{"formula": "InGaAl₄P₂Sb₄", "sg": "Cm, monoclinic", "xc": "evGW@r2SCAN", "calculated energy gap [eV]": 1.61}
{"formula": "Nb₆Zn₂MgIn₃", "sg": "I4mm, tetragonal", "xc": "DFT (r2SCAN)", "calculated energy gap [eV]": 0.00}
{"formula": "Mn₅Fe₃Co₄Sn₂Si₂", "sg": "I4̄2m, tetragonal", "xc": "HSE03", "calculated energy gap [eV]": 0.00}
{"formula": "Y5PdAl4", "sg": "P4/mmm", "case": "(110) surface, 10.0 Å film", "xc": "hybrid DFT (HSE06)", "calculated energy gap [eV]": 0.00}
{"formula": "RuCuAl4", "case": "(100) film, about 12 Å thick, with Ni for the outermost Al", "xc": "HISS", "calculated energy gap [eV]": 0.00}
{"formula": "ilmenite-type SnTiO3", "sg": "R-3", "xc": "MS2", "calculated energy gap [eV]": 1.12, "observed": "band gap 1.82 eV (powder, diffuse reflectance)"}
{"formula": "(112̄0) RbNaHg₂Br₆ surface", "sg": "R3̄, rhombohedral", "case": "10.7 Å thin film", "xc": "PBEsol+D3(BJ)", "calculated energy gap [eV]": 2.58}
{"formula": "CaMgBi2", "sg": "P4/nmm", "xc": "DFT-PBEsol", "calculated energy gap [eV]": 0.00}
{"formula": "Ta₅Cr", "sg": "C2/m, monoclinic", "xc": "DFT-PBEsol", "calculated energy gap [eV]": 0.00}
{"formula": "(100) LaRh₄In₆ surface", "sg": "I4̄2m, tetragonal", "case": "10.3 Å thin film", "xc": "DFT-PBEsol", "calculated energy gap [eV]": 0.00}
{"formula": "Fr₂Sb₂As", "sg": "Fmmm, orthorhombic", "xc": "DFT (r2SCAN)", "calculated energy gap [eV]": 0.59}
{"formula": "(110) Ti₂Ni₃Si₄ surface", "sg": "Cmce, orthorhombic", "case": "4.7 Å thin film", "xc": "WC", "calculated energy gap [eV]": 0.00}